Calculated properties

Formula; Symmetry; Case; Theory; Remark; Result; measured
Mo1 Nb1 W2; P2/m, #10; +2% biaxial strain in (001), no Poisson relaxation; DFT-PBE; -; "density of states within about 0.2 eV of the Fermi level 0.436 states/eV per atom; mean Fermi velocity 7.230 10⁵ m/s; energy relative to the unstrained cell 23.55 meV/atom; mean in-plane stress, positive in tension 10.90 GPa"; -
Cu2 Pb1 Sn1 Te4; I-4, #82; +0.8% (100) biaxial strain; DFT-PBEsol; -; theoretical band gap 0.00 eV; -
C2 Hf1 Zr1; R-3m, #166; +2% biaxial strain in (0001), no Poisson relaxation; DFT-PBE; -; "density of states within about 0.2 eV of the Fermi level 0.145 states/eV per atom; energy relative to the unstrained cell 17.62 meV/atom; mean in-plane stress, positive in tension 10.76 GPa"; -
Mo2S3Se; Pmm2; +3.6% biaxial strain in the (010) plane; PBE+D3(BJ); doubtful: the gap is so narrow that the bands may be inverted; mean electron mass 0.58 m_e; -
Cr1 Mo1 N2; P-3m1, #164; -; SevenNet-l3i5 (machine-learned potential); -; "elastic constant C44 113.0 GPa; Poisson's ratio (Hill average) 0.315; longitudinal speed of sound in a polycrystal 7.499 km/s; transverse speed of sound in a polycrystal 3.898 km/s; elastic Debye temperature 613.8 K"; -
CuAl; P-6m2; -1.5% uniaxial strain along [0001]; PET-OMAD-S (machine-learned potential); -; volume 13.1 Å³/atom; unstrained CuAl (C2/m): volume = 14.03 Å³/atom (diffraction)
rock-salt TiN; -; +1% (001) biaxial strain; DFT-PBEsol; without LO-TO splitting; top optical phonon 544 cm-1; -
GdIrSi3; I4mm; -; DFT (LDA); -; net moment 1.37 μB/atom; -
CsNiCl3-type CsCdBr₃; -; -; HSE06@PBE; -; theoretical smallest direct gap 3.978 eV; optical gap = 4.1 eV (experimental value quoted from earlier work)
CoCd3O4; Pm; -; DFT (LDA); -; theoretical band gap 0.00 eV; -
inverse perovskite La₃InN; -; -; DFT-r2SCAN; -; volume 27.1 Å³/atom; volume = 26.96 Å³/atom (diffraction)
beta-Si₃N₄; P6₃/m, #176; +0.5% (0001) biaxial strain; PET-OMat-S+D3(BJ) (machine-learned potential); -; volume 10.5 Å³/atom; unstrained Si3N4 (P63/m): volume = 10.39 Å³/atom (150 K, diffraction)